Computed values

Within PBEsol, Fr$_{2}$ZnF$_{5}$ (space group P4/mmm) is found to have a G$_{VRH}$ of 11.39 GPa, a Young's modulus (Voigt–Reuss–Hill average) of 29.30 GPa, a C$_{11}$ of 36.82 GPa, a C$_{12}$ of 6.98 GPa, a C$_{13}$ of 18.95 GPa and a C$_{33}$ of 52.25 GPa.
Be$_{3}$CdS$_{2}$Se$_{2}$ (space group R3m) was studied in DD-r2SCANH, where its theoretical minimum direct band gap equals 2.707 eV.
Within r²SCAN, CdZn$_{3}$S$_{3}$Te (space group Cm) (+1.5% uniaxial deformation along [100]) (remark: without LO-TO splitting) is found to have a highest Γ-point phonon frequency of 302 cm^-1.
Within r²SCAN, In$_{5}$P$_{2}$AsBi$_{2}$ (space group R3m) is found to have a ρ of 6.037 g/cc, a ⟨d$_{NN}$⟩ of 2.673 Å, a cell parameter a of 4.431 Å, a cell parameter along the c axis of 54.78 Å and an avg. NN distance at the Bi site (4 neighbors) of 2.848 Å.
Co2Al2Si (space group P-3m1) was studied in r²SCAN, where its D(E) averaged from about 0.2 eV below to about 0.2 eV above E$_{F}$ equals 0.588 states/eV per atom.
PtRhIn2 (space group P4/mmm) was studied in HSE06, where its theoretical VBM–CBM gap equals 0.0 eV.
Ac2SeSBr2 (space group P-4m2) was studied in PET-OMat-S (machine-learned potential), where its compression modulus equals 43 GPa.
Cu$_{2}$AgNi$_{3}$O$_{6}$ (space group C2/m) was studied in OFR2, where its net magnetic moment μ equals 0.2 μB per atom.
Within HSE06, WPt$_{2}$In (space group P4/mmm) (remark: without LO-TO splitting) is found to have a highest Γ-point phonon frequency of 152 cm^-1.
A15 V$_{3}$Ge (space group Pm$\bar{3}$n) (-1% uniaxial deformation along [001]) was studied in HSE06 (remark: without LO-TO splitting), where its highest Γ-point phonon frequency equals 301 cm^-1.
BaIn$_{2}$ (space group Imma) ((001) biaxial strain, ε = +0.75%) was studied in r²SCAN, where its longest Ba–neighbour distance in the first coordination sphere equals 4.413 Å and its lattice strain Δd/d$_{0}$ of the (001) planes equals -0.624 %.
La$_{2}$Pt$_{2}$IBr (space group C2/m) was studied in vdW-DF3-opt1, where its E$_{mix}$ (ref. LaPtI and LaPtBr, both P$\bar{3}$m1) equals 1.574 meV atom⁻¹.
YIn3 (space group P63/mmc) was studied in r²SCAN, where its phonon resistivity ρ$_{ph}$ perpendicular to c at T = 300 K equals 39.43 μΩ·cm, its 300 K lattice-scattering resistivity along c equals 34.50 μΩ·cm, its electron-phonon coupling constant λ equals 0.641 and its electronic mean free path at T = 300 K equals 5.267 nm. In the lab, YIn3 (Pm-3m) shows a resistivity of 8 μΩ cm (single crystal, 295 K, four-wire resistance).
Within SevenNet-l3i5 (machine-learned potential), BaSr$_{2}$Zn$_{3}$O$_{6}$ (space group C2) is found to have an E$_{form}$ of -2.1 eV per atom.
Ba$_{2}$LaNbO$_{6}$ (space group R$\bar{3}$) ((0001) biaxial strain, ε = -1.6%) was studied in MACE-MPA-0 (machine-learned potential), where its V/N equals 16 Å³ per atom. In the lab, unstrained Ba2LaNbO6 (C2/m) shows a volume of 15.61 Å³/atom (300 K, diffraction).
Within PET-MAD-S 1.6 (machine-learned potential), Fr$_{2}$WOCl$_{5}$ (space group I4mm) (remark: without LO-TO splitting) is found to have a highest Γ-point phonon frequency of 967 cm^-1.